{"compound": "PtTe2", "system": "sheet", "method": "PET-OMat-S (machine-learned potential)", "mean 2D Young's modulus [N/m]": 53.13}
{"compound": "Hf5CN4", "space_group": "I4/mmm", "system": "-4.5% uniaxial strain along [110]", "method": "PBE", "D(E) averaged from about 0.2 eV below to about 0.2 eV above EF [states/eV per atom]": 0.262, "strain energy [meV/atom]": 50.11, "uniaxial stress (tension positive) [GPa]": -32.31}
{"compound": "rhombohedral HfTi₄Nb₂N₇ (hafnium titanium niobium nitride)", "space_group": "R3m, No. 160", "method": "MACE-MPA-0 (machine-learned potential)", "atomic volume [Å3/atom]": 10.3}
{"compound": "hexagonal ordered Ta₀.₂Nb₀.₈P", "space_group": "P6̄m2, No. 187", "system": "under biaxial strain of +1% in the (0001) plane", "method": "PBEsol", "a [Å]": 3.320, "cell length c [Å]": 16.48, "volumetric mass density [g/cm^3]": 7.464, "mean nearest-neighbour distance [Å]": 2.527, "minimum first-shell distance around Nb [Å]": 2.526, "first-shell Nb bond distance (max.) [Å]": 2.529}
{"compound": "monoclinic SnSi₂Ge₃", "space_group": "Cc, No. 9", "method": "PBEsol", "me* [m_0]": 0.26}
{"compound": "hexagonal MoCr₆Co intermetallic", "space_group": "P6̄m2, No. 187", "system": "constrained to the MoRe₆Co lattice", "method": "PBE", "remark": "doubtful", "calculated Eg [eV]": 0.00}
{"compound": "trigonal Pd₃CuSn₄ intermetallic", "space_group": "P3̄m1, No. 164", "method": "r2SCAN", "lowest Γ-point phonon frequency excluding acoustic modes (imaginary reported as negative) [1/cm]": 66.60}
{"compound": "hexagonal V₉W₄As (vanadium tungsten arsenide)", "space_group": "P6₃/mmc, No. 194", "method": "PBE", "maximum local spin moment [μB]": 0.000}
{"compound": "monoclinic Li₄CuFeO₄ (lithium copper iron oxide)", "space_group": "P2/m, No. 10", "method": "r2SCAN+rVV10", "remark": "doubtful: it includes the strain energy of another functional's geometry", "formation enthalpy [eV atom⁻¹]": -1.63}
{"compound": "rhombohedral ordered RuGe₀.₂₅Si₀.₇₅", "space_group": "R3, No. 146", "method": "PET-OMat-S (machine-learned potential)", "atomic volume [Å3/atom]": 13.6}
{"compound": "beta-Sn₃N₄", "method": "SevenNet-l3i5+D3(BJ) (machine-learned potential)", "single-crystal elastic constant C44 [GPa]": 30.86}
{"compound": "B2 CoFe", "method": "r2SCAN", "D(E) averaged from about 0.2 eV below to about 0.2 eV above EF [states/eV per atom]": 0.348, "Fermi-surface average of vF [10⁵ m/s]": 6.594, "spin polarization near EF [%]": -27.47, "maximum local spin moment [μB]": 3.037, "expt.": "ordered moment = 3 μB (B2, for Fe, ordered alloy, approximate value, polarised neutron diffraction)"}
{"compound": "Sr2Fe2OS2F2", "space_group": "I4/mmm", "method": "PBE", "remark": "doubtful", "spin polarization near EF [%]": -45.60}
{"compound": "trigonal Cd₃Hg₃SSe₅", "space_group": "P3m1, No. 156", "method": "MACE-MPA-0+D3(BJ) (machine-learned potential)", "formation enthalpy [eV atom⁻¹]": -0.39}
{"compound": "monoclinic Li₂CuO₂ (lithium copper oxide)", "space_group": "C2/c, No. 15", "method": "LDA", "formation enthalpy [eV atom⁻¹]": -1.50, "expt.": "Li2CuO2 (Immm): formation enthalpy = -778.2 kJ/mol (powder, 298 K, oxide melt drop solution calorimetry)"}
{"compound": "trigonal ordered In₀.₅Ga₀.₅Sb", "space_group": "P3m1, No. 156", "method": "PET-OMAD-S (machine-learned potential)", "formation enthalpy [eV atom⁻¹]": -0.08}
{"compound": "trigonal Ca₆P₃Br₂Cl", "space_group": "P31m, No. 157", "method": "PET-OMAD-S (machine-learned potential)", "remark": "without LO-TO splitting", "maximum zone-center phonon frequency (no LO-TO splitting) [1/cm]": 289}
{"compound": "orthorhombic Eu₂Sc₂Ni₇Ge₂ (europium scandium nickel germanide)", "space_group": "Pbam, No. 55", "method": "PBE+U", "maximum local spin moment [μB]": 6.720}
{"compound": "tetragonal Fe₇Co₃Pd₃Ni intermetallic", "space_group": "P4mm, No. 99", "system": "(001)-plane biaxial strain: +3.6%, cell clamped out of plane", "method": "PBE", "remark": "doubtful", "strain energy [meV/atom]": 32.31}
{"compound": "tetragonal Lu₂FeAlO₆ (lutetium iron aluminum oxide)", "space_group": "I4/m, No. 87", "method": "PBE", "remark": "not the ground state", "maximum local spin moment [μB]": 3.908}
{"compound": "tetragonal FeSe (iron selenide)", "space_group": "P4/nmm, No. 129", "system": "(001)-plane biaxial strain: -1.5%, cell clamped out of plane", "method": "rev-vdW-DF2", "remark": "doubtful", "mean nearest-neighbour distance [Å]": 2.296, "minimum first-shell distance around Se [Å]": 2.296, "first-shell Se bond distance (max.) [Å]": 2.296}
{"compound": "alpha-Cd₃TeO₆", "system": "under biaxial strain of +1.5% in the (010) plane", "method": "PBEsol", "me* [m_0]": 0.16}
{"compound": "monoclinic ordered Si₀.₅Ge₀.₅", "space_group": "Cm, No. 8", "system": "+3% [100] uniaxial strain, lateral dimensions fixed", "method": "Tersoff (force field)", "strain energy [meV/atom]": 9.516, "uniaxial stress (tension positive) [GPa]": 4.693}
{"compound": "cubic Fe", "space_group": "Im3̄m, No. 229", "system": "initial structure: BCC", "method": "LDA", "remark": "doubtful", "spin polarization near EF [%]": 29.93}